DFT results

lithium zirconium selenide (Li2Zr5Se8) [C2/m] by r2SCAN → mean atomic volume 21.1 Å^3/atom
La2RuAl [Fm-3m] by PBEsol → mean atomic volume 23.8 Å^3/atom
titanium aluminum boride (Ti2AlB2) [P63/mmc] by r2SCAN → mean atomic volume 12.0 Å^3/atom
Si12O23 [C2] by r2SCAN → mean atomic volume 15.2 Å^3/atom
Ga2GeSb2Te5 [P-3m1] by r²SCAN+rVV10 → mean atomic volume 31.1 Å^3/atom
H3OF [Cc] by r²SCAN+rVV10 → mean atomic volume 8.8 Å^3/atom [measured: H3OF (Pnma): volume = 8.03 Å³/atom (diffraction)]
MgZn12 [P6/mmm] by r2SCAN → mean atomic volume 15.1 Å^3/atom
strontium lanthanum telluride (SrLa3Te2) [I4mm] by PBE → mean atomic volume 33.2 Å^3/atom
cesium gallium fluoride (CsGaF4) [P4/mmm] by r2SCAN → mean atomic volume 16.2 Å^3/atom
Li2Ti3ZnBi3 [P63/mcm] by r²SCAN+rVV10 → mean atomic volume 19.6 Å^3/atom
Sc2(CN2)3 [P6/mmm] by r2SCAN → mean atomic volume 15.0 Å^3/atom
MgBeGeSe4 [I-4] by r²SCAN+rVV10 → mean atomic volume 23.3 Å^3/atom